First-principles data

- S2 Sb2 Te1, atomically thin sheet, two layers, turned 180°, S over S: HSE06+D3 length of lattice vector a 3.992 angstrom, average nearest-neighbor distance 2.754 angstrom, z_max − z_min of the atomic positions 17.46 angstrom, center-to-center interlayer distance 10.59 angstrom
- Hf4C3S in Cmmm: r2SCAN length of lattice vector a 6.813 angstrom, lattice constant b 9.541 angstrom, c-axis lattice parameter 3.344 angstrom, theoretical density 11.95 g/cm³, average nearest-neighbor distance 2.323 angstrom, mean interatomic distance between hafnium and its 6 nearest neighbouring atoms 2.390 angstrom
- Fe1 Sc1 W1 in Imma: PBEsol length of lattice vector a 5.190 angstrom, lattice constant b 5.219 angstrom, c-axis lattice parameter 6.868 angstrom, theoretical density 10.16 g/cm³, average nearest-neighbor distance 2.623 angstrom, mean interatomic distance between scandium and its 16 nearest neighbouring atoms 3.018 angstrom
- Pb1 Pd1 S1 in Pca21: r2SCAN length of lattice vector a 6.339 angstrom, lattice constant b 6.195 angstrom, c-axis lattice parameter 6.359 angstrom, theoretical density 9.195 g/cm³, average nearest-neighbor distance 2.534 angstrom, mean interatomic distance between sulfur and its 4 nearest neighbouring atoms 2.531 angstrom
- Pt2 Se6 Ti1 in R-3: HSE06+D3 length of lattice vector a 6.247 angstrom, c-axis lattice parameter 17.74 angstrom, theoretical density 7.575 g/cm³, average nearest-neighbor distance 2.509 angstrom, mean interatomic distance between selenium and its 3 nearest neighbouring atoms 2.520 angstrom
- TiTaV2Ge2 in P4mm: r2SCAN length of lattice vector a 3.575 angstrom, c-axis lattice parameter 7.075 angstrom, theoretical density 8.740 g/cm³, average nearest-neighbor distance 2.577 angstrom, mean interatomic distance between titanium and its 5 nearest neighbouring atoms 2.636 angstrom
- Cu1 Sn1 U1 in P63/mmc: PBEsol length of lattice vector a 4.841 angstrom, c-axis lattice parameter 5.638 angstrom, theoretical density 12.20 g/cm³, average nearest-neighbor distance 2.803 angstrom, mean interatomic distance between copper and its 11 nearest neighbouring atoms 2.982 angstrom
- As1 N1 Sc2 in R-3m: r2SCAN length of lattice vector a 3.446 angstrom, c-axis lattice parameter 18.07 angstrom, theoretical density 4.796 g/cm³, average nearest-neighbor distance 2.422 angstrom, mean interatomic distance between scandium and its 3 nearest neighbouring atoms 2.339 angstrom
- A15 Mo3Al in Pm-3n: r2SCAN length of lattice vector a 4.949 angstrom, theoretical density 8.624 g/cm³, average nearest-neighbor distance 2.548 angstrom, mean interatomic distance between aluminum and its 12 nearest neighbouring atoms 2.767 angstrom; vs measured: a = 4.95 Å (A15), density = 8.619 g/cm³ (X-ray)
- Cu3Au-type PtNi3: PBEsol length of lattice vector a 3.600 angstrom, theoretical density 13.21 g/cm³, average nearest-neighbor distance 2.545 angstrom, mean interatomic distance between platinum and its 12 nearest neighbouring atoms 2.545 angstrom; vs measured: a = 3.646 Å (295 K)
- Ca1 Ge1 N1 in P4/nmm: r2SCAN length of lattice vector a 3.642 angstrom, c-axis lattice parameter 7.172 angstrom, theoretical density 4.423 g/cm³, average nearest-neighbor distance 2.012 angstrom, mean interatomic distance between calcium and its 5 nearest neighbouring atoms 2.538 angstrom
- post-perovskite MgGeO3 in Cmcm: r2SCAN length of lattice vector a 2.810 angstrom, lattice constant b 9.335 angstrom, c-axis lattice parameter 6.931 angstrom, theoretical density 5.294 g/cm³, average nearest-neighbor distance 1.930 angstrom, mean interatomic distance between germanium and its 6 nearest neighbouring atoms 1.908 angstrom; vs measured: MgGeO3 (ilmenite, R-3): density = 4.97 g/cm³